Calculated properties

Hf₂CN (space group C2/m), at 4.5 GPa by PBEsol => density of states within about 0.2 eV of the Fermi level 0.221 states/eV per atom
ScBN₂ (space group C2/m), uniaxially strained by +2% along [100] by r2SCAN => density of states within about 0.2 eV of the Fermi level 0.072 states/eV per atom, energy relative to the unstrained cell 4.036 meV/atom, uniaxial stress, positive in tension 6.924 GPa
In₂Sc₆CN (space group P4/mmm) by PBEsol => density of states within about 0.2 eV of the Fermi level 0.377 states/eV per atom
Ni₄ZrSb (space group F-43m), +2.4% (001) biaxial strain by HSE06 => density of states within about 0.2 eV of the Fermi level 0.137 states/eV per atom, spin polarisation near the Fermi level -8.82 %, largest spin moment on one atom 0.476 μB
NiCu3Al4 (space group Cmmm) by PBEsol => density of states within about 0.2 eV of the Fermi level 0.183 states/eV per atom
MoHf₂Se₃Te₃ (space group P3m1) by HSE03 => density of states within about 0.2 eV of the Fermi level 0.222 states/eV per atom
GaMn₂Mo (space group Fm-3m) by r²SCAN+rVV10 (remark: doubtful) => density of states within about 0.2 eV of the Fermi level 0.456 states/eV per atom, mean Fermi velocity 3.617 10⁵ m/s, spin polarisation near the Fermi level -24.09 %, largest spin moment on one atom 3.451 μB
Mn₃Ge (space group Pm-3m), +3% uniaxial deformation along [001], cell otherwise fixed by r2SCAN => density of states within about 0.2 eV of the Fermi level 0.633 states/eV per atom, mean Fermi velocity 3.025 10⁵ m/s, spin polarisation near the Fermi level -37.67 %, largest spin moment on one atom 3.153 μB [experiment: Mn3Ge (P63/mmc): ordered moment 2.2 μB (for Mn, give or take 0.1, at 10 K, by polarised neutron diffraction, on a single crystal)]
RhTa₄ (space group I4/m) by TM => density of states within about 0.2 eV of the Fermi level 0.692 states/eV per atom
CaIr2In2 (space group I4/mmm) by vdW-DF-C09 => density of states within about 0.2 eV of the Fermi level 0.453 states/eV per atom
GeInGaTe4, sheet by PBEsol => density of states within about 0.2 eV of the Fermi level 0.297 states/eV per atom
Mo₂Ta₂CN₃ (space group P3m1), uniaxially strained by +0.5% along [0001] by r2SCAN => density of states within about 0.2 eV of the Fermi level 0.311 states/eV per atom, energy relative to the unstrained cell 0.535 meV/atom, uniaxial stress, positive in tension 3.485 GPa
Au₂Nb₃ (space group I4/mmm), +3% uniaxial deformation along [001], cell otherwise fixed by AM05 => density of states within about 0.2 eV of the Fermi level 0.727 states/eV per atom
CuCoLa₂Mg (space group P4/mmm), lattice parameters set to MgLa₂CoAg values by PBEsol => density of states within about 0.2 eV of the Fermi level 0.675 states/eV per atom, largest spin moment on one atom 0.000 μB
Sn₄GeSi₃ (space group P3m1), at 3 GPa by vdW-DF3-opt2 => density of states within about 0.2 eV of the Fermi level 0.264 states/eV per atom
TaSiGe (space group P3₁12), uniaxially strained by -0.8% along [0001] by r²SCAN+SOC => density of states within about 0.2 eV of the Fermi level 0.318 states/eV per atom, energy relative to the unstrained cell 1.281 meV/atom, uniaxial stress, positive in tension -3.591 GPa
NaCl-type neptunium monosulfide, +2.4% biaxial strain parallel to (001), zero out-of-plane strain by LDA => density of states within about 0.2 eV of the Fermi level 3.459 states/eV per atom, mean Fermi velocity 1.005 10⁵ m/s, spin polarisation near the Fermi level 79.84 %, largest spin moment on one atom 3.419 μB [experiment: unstrained NpS (NaCl type, Fm-3m): ordered moment 0.9 μB (for Np)]
PtNi2Ge4 (space group R-3m) by LDA => density of states within about 0.2 eV of the Fermi level 0.347 states/eV per atom
Lu2BiO2 (space group I4/mmm), at 8 GPa by WC => density of states within about 0.2 eV of the Fermi level 0.107 states/eV per atom
Al₃RhCu₂ (space group P4/mmm) by LDA => density of states within about 0.2 eV of the Fermi level 0.358 states/eV per atom
YScNb3C4 (space group Cm), +2.4% biaxial strain in the (001) plane, other dimensions held by r2SCAN => density of states within about 0.2 eV of the Fermi level 0.346 states/eV per atom, energy relative to the unstrained cell 22.57 meV/atom, mean in-plane stress, positive in tension 10.43 GPa
Hf6Bi2As (space group P-62m), on the lattice of Hf6Sb2As by HSE06 => density of states within about 0.2 eV of the Fermi level 0.472 states/eV per atom
SnCo₂Ni₅ (space group I4/mmm), at 2.5 GPa by PBEsol => density of states within about 0.2 eV of the Fermi level 1.006 states/eV per atom, spin polarisation near the Fermi level -50.45 %, largest spin moment on one atom 1.698 μB
AuNi₂La₂ (space group Cmmm), -0.8% (001) biaxial strain by vdW-DF-C09 => density of states within about 0.2 eV of the Fermi level 0.802 states/eV per atom